First-principles data

O8 Si3 Ti1 [#160], -4.5% [1-100] uniaxial strain by PBE → computed band gap 4.1 eV
ZnWO4 (zinc tungstate) [#216], at the lattice parameters of ZnTeO4 by PBEsol → bulk modulus 62 GPa [observed: unstrained ZnWO4 (wolframite, P2/c): bulk modulus = 145 GPa]
Al2 As1 In2 N3 [#8], -1.2% [010] uniaxial strain by PET-OMAD-S (machine-learned potential) → energy relative to the unstrained cell 0.684 meV/atom, uniaxial stress, positive in tension -1.272 GPa
Fe2 Ni1 Pt1 [#65] by EAM (force field) → shear modulus (Hill average) 49.35 GPa, Young's modulus (Hill average) 135.1 GPa, Poisson's ratio (Hill average) 0.369, longitudinal speed of sound in a polycrystal 4.300 km/s, transverse speed of sound in a polycrystal 1.960 km/s, elastic Debye temperature 288.8 K
HP3-silicon disulfide by PET-MAD-S 1.6 (machine-learned potential) → volume 22 Å³/atom [observed: volume = 21.34 Å³/atom (diffraction)]
Mn1 O6 Sr2 Ti1 [#123], (001) in-plane biaxial strain of +1.6% by SevenNet-l3i5 (machine-learned potential) (remark: not the ground state) → volume 12 Å³/atom
Hf1 S2 Se2 Sn1 [#156], (0001) in-plane biaxial strain of -1.2% by GW (G0W0@LDA) → computed smallest direct gap 1.702 eV
Ba2 O6 Pb1 Zr1 [#123] by PBEsol → volume 15 Å³/atom
2H-tungsten diselenide [#194], (0001) in-plane biaxial strain of -2% by PBE+D3(BJ) (remark: without LO-TO splitting) → highest zone-center phonon 312 cm-1 [observed: unstrained WSe2 (P63/mmc): highest zone-centre phonon = 310 cm⁻¹ (resonant Raman scattering)]
BAs (boron arsenide), two-dimensional crystal by PBE+D3(BJ) → ionization potential 4.9 eV
double perovskite barium yttrium ruthenate by SevenNet-0 (machine-learned potential) → formation energy -2.5 eV/atom
Mn1 Nb1 V1 [#74] by r2SCAN (remark: doubtful: it includes the strain energy of another functional's geometry) → formation energy -0.1 eV/atom